First-principles data

According to r2SCAN+rVV10, Cu2HgTeI2 in P31 has a bulk modulus of 36 GPa.

According to DFT-r2SCAN, tetragonal Rb₂Ba₄Nb₁₁O₂₂ in I4/mmm, tetragonal has a bulk modulus of 136 GPa.

At the DFT-r2SCAN level, cubic thallium bismuth disulfide in Fd3̄m, cubic shows a bulk modulus of 49 GPa. Measurements on TlBiS2 (R-3m) find a bulk modulus of 37.6 GPa.

According to r2SCAN+rVV10, tetragonal Ca₄AgAsSe₂ in I4/mmm, tetragonal has a bulk modulus of 46 GPa.

At the DFT-r2SCAN level, triclinic Na₃Ge₃TaSi₂O₁₄ in P1, triclinic shows a bulk modulus of 87 GPa.

According to DFT-r2SCAN, monoclinic TiVO₄ in C2/m, monoclinic has a bulk modulus of 180 GPa.

According to DFT-PBEsol, monoclinic CsCuTeS₇ in P2₁, monoclinic has a bulk modulus of 7 GPa.

According to r2SCAN+rVV10, Cu3FeS4 in I-42m has a bulk modulus of 89 GPa.

At the DFT-r2SCAN level, cubic KTcO₃ in Pm3̄m, cubic shows a bulk modulus of 200 GPa.

According to DFT-r2SCAN, monoclinic strontium dialuminate in C2/c, monoclinic has a bulk modulus of 113 GPa.

At the r2SCAN+rVV10 level, monoclinic trirhenium nonabromide in P2₁/m, monoclinic shows a bulk modulus of 14 GPa.

At the r2SCAN+U level, triclinic KCu₃Ni₃Sc(P₂O₇)₄ in P1, triclinic shows a bulk modulus of 87 GPa.

At the r2SCAN+U level, monoclinic NiTi(PO₄)₂ in P2₁/m, monoclinic shows a bulk modulus of 67 GPa.

According to r2SCAN+rVV10, rhombohedral Ac₃MgIr in R3m, rhombohedral has a bulk modulus of 45 GPa.

At the DFT-r2SCAN level, rhombohedral Zr₃In₂C₂Bi₂ in R3̄m, rhombohedral shows a bulk modulus of 60 GPa.

At the DFT-r2SCAN level, RhPdCu2ZnAl3 in P4mm shows a bulk modulus of 161 GPa.